Computed values

Task: estimate the hybrid DFT (HSE06) result for LiBeP (space group F-43m).
Answer: calculated band gap 1.85 eV

Q: What does hybrid DFT (HSE06) give for Pt4Sb (space group I4/m)?
A: The calculated band gap is 0.00 eV.

Q: What does GLLB-SC give for AsNO (space group Cc)?
A: The calculated band gap is 4.68 eV.

Task: estimate the HSE12 result for ZrWSe3Te (space group P3m1) (remark: doubtful: a label or description may not fit the structure that was computed).
Answer: calculated band gap 0.00 eV

Task: estimate the HSE06+D3(BJ) result for ZrMoS2SeTe (space group P1).
Answer: calculated band gap 0.00 eV

Task: estimate the DFT (r2SCAN) result for AgCuFe2O4 (space group P-6m2) (remark: doubtful: it relaxed to a cell whose proportions differ from the given one's by over 8%).
Answer: calculated band gap 0.53 eV

Q: What does HLE17 give for YTlTe2 (space group R-3m)?
A: The calculated band gap is 1.26 eV.

Task: estimate the GLLB-SC result for ZnCd3Te4 (space group Pmm2).
Answer: calculated band gap 1.39 eV

Task: estimate the HSEsol result for AgAuSn2 (space group P4/mmm) (lattice fixed to that of AgInSn2).
Answer: calculated band gap 0.00 eV

Task: estimate the B3LYP result for HfSn3SSe7 (space group P3m1) (-1.2% isotropic strain within the (0001) plane).
Answer: calculated band gap 1.44 eV

Task: estimate the DD-RSH-CAM result for 4H-SnS2 (space group P63mc).
Answer: calculated band gap 2.40 eV
In experiments on SnS2 (P63mc), the band gap is 2.22 eV (4-layer polytype, optical absorption).

Task: estimate the r²SCAN+rVV10 result for HfPbGe2O8 (space group Pmmm) (lattice fixed to that of HfSnGe2O8).
Answer: calculated band gap 1.53 eV

Task: estimate the hybrid DFT (HSE06) result for potassium tetrabromopalladate (space group I4/mmm).
Answer: calculated band gap 2.78 eV
Experimentally, K2PdBr4 (P4/mmm) has an optical gap of 1.82 eV (single crystal, 8 K, optical absorption).

Task: estimate the optB88-vdW result for SrThBr6 (space group R-3) (+1% biaxial strain in the (0001) plane).
Answer: calculated band gap 3.90 eV

Task: estimate the mBEEF result for PbZn3Te4 (space group P-43m).
Answer: calculated band gap 0.21 eV

Q: What does PBE0-1/3 give for ZnO (space group F-43m)?
A: The calculated band gap is 3.88 eV.
When it is measured, the band gap is 3.27 eV (zinc blende).